Simulation summary

crystal	space group	system	lab value	functional	bulk modulus B [GPa]
SnBiSe3 (tin bismuth selenide)	R-3, rhombohedral	-	-	PET-OMAD-S+D3(BJ) (machine-learned potential)	37
Sr2TiBiS6 (strontium titanium bismuth sulfide)	R-3, rhombohedral	-	-	MACE-MPA-0 (machine-learned potential)	54
Ti2N2Se	P-3m1	-	-	MACE-MPA-0 (machine-learned potential)	137
Ni-Co-Cu-Bi compound Ni5CoCu4Bi2	Cm, monoclinic	-	-	MACE-MPA-0 (machine-learned potential)	103
Y-Ta-Co compound Y3TaCo8	R3m, rhombohedral	-	-	SevenNet-l3i5 (machine-learned potential)	117
Hf4GaS8 (hafnium gallium sulfide)	F-43m, cubic	-	-	PBEsol	51
LaC2 (lanthanum carbide)	C2/m, monoclinic	-	LaC2 (tetragonal CaC2-type, I4/mmm): bulk modulus 76.3 GPa (300 K, synchrotron powder XRD in diamond anvil cell)	PBEsol	96
MgSc2HfO6	P-6m2	-	-	SevenNet-l3i5 (machine-learned potential)	163
Ta-W-Ir-Co compound TaWIr3Co3	Amm2, orthorhombic	-	-	PET-OMat-S (machine-learned potential)	283
Ba3ScPt4	P4/mmm	-	-	PBEsol	70
Si2HCl5	P21/c, monoclinic	-	-	rVV10	9
ordered LaAl0.75Ga0.25	C2/m, monoclinic	-	-	PBEsol	57
LuAg2	P6/mmm	-	-	PBEsol	84
Hf2AlO	P63/mmc	-	-	HSE06	161
Hf-Ru-Zn compound Hf4Ru5Zn	P4/mmm, tetragonal	-	-	HSE06	205
Pt-Zn-Al compound PtZn2Al	P63/mmc, hexagonal	-	-	PET-OMat-S (machine-learned potential)	118
ordered Cs1.5K0.5AgAs	Pm, monoclinic	-	-	PET-MAD-S 1.6+D3(BJ) (machine-learned potential)	21
Mg3BeN2O	P4/mmm	-	-	HSE06	138
KAlTe2 (potassium aluminum telluride)	I4/mcm, tetragonal	-	-	SevenNet-l3i5+D3(BJ) (machine-learned potential)	23
Ti2Ta3Si4	P21/c	-	-	PET-OMat-S (machine-learned potential)	171
Gd-Ni-In compound Gd2Ni2In	P4/mbm, tetragonal	-	-	r2SCAN	84
Zr-V-Cu-Sn compound ZrVCu2Sn4	P4mm, tetragonal	in the unit cell of ZrVCu2Ge4	-	PBEsol	268
Sc2Al3P3S3	Pmm2, orthorhombic	-	-	PET-OMat-S (machine-learned potential)	40
Hf-Zn compound Hf5Zn	P4/mmm, tetragonal	-	-	PBEsol	112
LaB6	Pm-3m	-	bulk modulus 173 GPa (CaB6 type)	r2SCAN	180
CrB3 (chromium boride)	R-3m, rhombohedral	in the unit cell of MoB3	-	SevenNet-0 (machine-learned potential)	84
Ca-Ni-Pb compound Ca8Ni3Pb	Pm, monoclinic	-	-	PET-OMat-S (machine-learned potential)	22
Y-Sn compound YSn3	I4/mmm, tetragonal	-	-	r2SCAN	59
SbI3	P-31m, trigonal	in the unit cell of RuI3	-	r2SCAN+rVV10	57
KLi2IrH6	P-3m1	-	-	SevenNet-0 (machine-learned potential)	19
chalcopyrite CuTlTe2	-	-	-	SevenNet-0 (machine-learned potential)	47
ordered Ga0.5Al0.5N	C2/m, monoclinic	-	-	PBEsol	152